hexagonal Hf6CoZn2 in P-62m, hexagonal by DFT (LDA) (remark: doubtful: it includes the strain energy of another functional's geometry) => heat of formation -0.20 eV atom⁻¹
orthorhombic Rh2InP in Pmmn, orthorhombic by DFT-r2SCAN => heat of formation -0.73 eV atom⁻¹
monoclinic Cs2SrSn2S4 in C2/m, monoclinic by DFT (LDA) => heat of formation -1.33 eV atom⁻¹
TaS5 in P21/m by rVV10 => heat of formation -0.59 eV atom⁻¹
tetragonal Mn5FeCo4 in P4/mmm, tetragonal by DFT-r2SCAN (remark: doubtful) => heat of formation -0.08 eV atom⁻¹
monoclinic At2Br in C2, monoclinic, two-dimensional structure, 1 layer by rVV10 => heat of formation -0.22 eV atom⁻¹
cubic Ba2UMnO6 in Fm-3m, cubic by DFT-HSE06 (remark: doubtful: it includes the strain energy of another functional's geometry) => heat of formation -3.05 eV atom⁻¹
monoclinic Y2In4O9 in Cm, monoclinic by r²SCAN+rVV10 (remark: doubtful: it includes the strain energy of another functional's geometry) => heat of formation -2.56 eV atom⁻¹
hexagonal HfOsAs in P-62m, hexagonal by DFT-PBEsol => heat of formation -0.60 eV atom⁻¹
rhombohedral Mg2HfGeO6 in R3, rhombohedral by DFT-r2SCAN => heat of formation -2.93 eV atom⁻¹
Cu6Ru6NbIr3 in P3m1 by OFR2 (remark: doubtful: it includes the strain energy of another functional's geometry) => heat of formation 0.08 eV atom⁻¹
monoclinic IrCo2Cu2Al5 in C2/m, monoclinic by DFT-PBEsol => heat of formation -0.43 eV atom⁻¹
YCu3P2 in P-3m1 by r²SCAN+rVV10 => heat of formation -0.67 eV atom⁻¹
TiAl in Pmma by DFT (LDA) (remark: doubtful: it includes the strain energy of another functional's geometry) => heat of formation -0.32 eV atom⁻¹; vs measured: TiAl (P4/mmm): formation enthalpy = -75.32 kJ/mol
rhombohedral Ca4Ga2Al in R-3m, rhombohedral by TM (remark: doubtful: it includes the strain energy of another functional's geometry) => heat of formation -0.25 eV atom⁻¹
L12 YPd3 in Pm-3m by r²SCAN+SOC => heat of formation -0.89 eV atom⁻¹; vs measured: formation enthalpy = -316 kJ/mol, or -0.8188 eV/atom (direct synthesis calorimetry)